Calculated properties

r²SCAN predicts that Ni5SnSb (space group P4/mmm) (on the lattice of Pt5SnSb) has a ρ_ab (phonon-limited, 300 K) of 50.12 uOhm cm, a phonon contribution to the c-axis resistivity at 300 K of 33.65 uOhm cm, a λ of 0.375 and an electron MFP at 300 K of 3.942 nm.
r²SCAN+SOC gives tetragonal Ni2ZrSi2 (space group I4/mmm) a mean atomic volume of 14 Å³/atom. Experimentally, Ni2ZrSi2 (I4/mmm) has a volume of 13.61 Å³/atom (diffraction).
r²SCAN gives hexagonal SnAgZr (space group P63mc) a room-temperature resistivity of 55 uOhm cm.
HLE17 gives orthorhombic NiZr3O (space group Cmcm) ((010) in-plane biaxial strain of +1.5%, no out-of-plane cell relaxation) a density of states within about 0.2 eV of the Fermi energy of 0.758 states/eV per atom.
r²SCAN predicts that Cs2MgI2Cl2 (space group I4/mmm) has a density of 3.895 g cm⁻³, a mean nearest-neighbour distance of 2.994 Å, a lattice constant a of 5.317 Å, a lattice parameter c of 18.55 Å, an average Cl nearest-neighbor distance of 2.658 Å and an average I nearest-neighbor distance of 2.899 Å.
HSE06+D3 predicts that hexagonal GaBNAs (space group P-6m2) (remark: doubtful: two programs disagree under rev-vdW-DF2) has a calculated E_gap of 0.6 eV.
r²SCAN+rVV10 predicts that Ag2Cu2TiTe4 (space group I-42m) (-1.5% biaxial strain in the (001) plane) has a mean atomic volume of 26 Å³/atom.
GGA-PBEsol gives Nb4N5 (space group I4/m) a mean atomic volume of 11 Å³/atom. When it is measured, the volume is 11.28 Å³/atom (diffraction).